Simulation summary

formula & symmetry & functional & result & observed \\
\hline
211 MAX phase AlCr$_2$C & - & BEEF-vdW & speed of sound for longitudinal waves 8.09 km s⁻¹; shear-wave speed 4.97 km s⁻¹; T$_D$ 729 K & longitudinal speed of sound 7550 m/s (211 MAX phase), transverse speed of sound 4.45 km/s (polycrystal, ultrasonic speeds of sound), Debye temperature 673 K (polycrystal, calorimetric, low-temperature heat capacity) \\
Pd2Al & Pnma & revPBE & atomic volume 15.0 Å³ per atom & - \\